DFT results

Crystal & Symmetry & Case & Method & Remark & Result & lab value \\
\hline
orthorhombic CsYCdSe3 & No. 63 & - & PBEsol & - & calculated largest Eg near the Fermi energy 1.969 eV; calculated HOMO-LUMO gap 1.969 eV & optical gap 2.54 eV (for light along the 11.1 Å axis, at an unstated temperature, by optical absorption, on a single crystal) \\
monoclinic GeSi5N8 & No. 6 & oxygen at the nitrogen position (O_N) (site 1 of 8), O doping level: 6.25% & PBE & - & calculated largest Eg near the Fermi energy 2.446 eV; calculated HOMO-LUMO gap 0.000 eV & - \\
rhombohedral MgZn4S4Se & No. 160 & neutral fluorine at an interstitial site (F_i), 30-atom host supercell & PBE & - & calculated largest Eg near the Fermi energy 1.939 eV; calculated HOMO-LUMO gap 0.000 eV & - \\
monoclinic ZnAl6SnN8 & No. 6 & - & LAK & - & calculated largest Eg near the Fermi energy 3.091 eV; calculated HOMO-LUMO gap 3.091 eV & - \\
monoclinic In2Si2O7 & No. 12 & neutral oxygen vacancy (V_O) (site 1 of 3), 33-atom host supercell & HSE06@PBE & - & calculated largest Eg near the Fermi energy 3.402 eV; calculated HOMO-LUMO gap 3.402 eV & - \\
rhombohedral GaAlO3 & No. 161 & mercury at the gallium position (Hg_Ga), 1-in-8 replacement & PBE & - & calculated largest Eg near the Fermi energy 2.584 eV; calculated HOMO-LUMO gap 0.000 eV & GaAlO3 (alloy, R-3c): band gap 6.45 eV (film, XPS energy-loss onset) \\
cubic BaZrO3 & No. 221 & hafnium at the zirconium position (Hf_Zr), 1-in-8 replacement & HSE06 & - & calculated largest Eg near the Fermi energy 4.580 eV; calculated HOMO-LUMO gap 4.580 eV & undoped BaZrO3 (cubic perovskite, Pm-3m): band gap 4.8 eV (powder, UV-visible spectroscopy) \\
orthorhombic ZrO2 & No. 68 & at a (110) biaxial strain of +1.5% & r2SCAN & - & calculated largest Eg near the Fermi energy 4.621 eV; calculated HOMO-LUMO gap 4.621 eV & unstrained ZrO2 (P21/c): band gap 5.5 eV \\
K3P & P63/mmc & - & HSEsol & - & calculated largest Eg near the Fermi energy 0.999 eV; calculated HOMO-LUMO gap 0.999 eV & - \\
Sn4S5Se3 & P1 & neutral S vacancy (site 5 of 5), 24-atom cell & PBE+D3(BJ) & - & calculated largest Eg near the Fermi energy 0.421 eV; calculated HOMO-LUMO gap 0.421 eV & undoped SnS1.25Se0.75 (alloy, P-3m1): optical gap 1.71 eV (300 K, piezoreflectance) \\
monoclinic Ga6N5P & No. 8 & neutral gallium vacancy (V_Ga) (site 2 of 6), 24-atom host supercell & HSEsol & doubtful: the moment doesn't fit the electron count, so bands are partly filled on this k-mesh & calculated largest Eg near the Fermi energy 0.309 eV; calculated HOMO-LUMO gap 0.000 eV; net μ_spin per cell 2 μB; maximum spin magnetic moment on a single atom 0.497 μB & - \\
trigonal TiO2 & No. 152 & nitrogen at the oxygen position (N_O), 1-in-18 replacement & PBE & - & calculated largest Eg near the Fermi energy 1.950 eV; calculated HOMO-LUMO gap 0.423 eV & undoped TiO2 (phase not stated): band gap 3.2 eV (pure) \\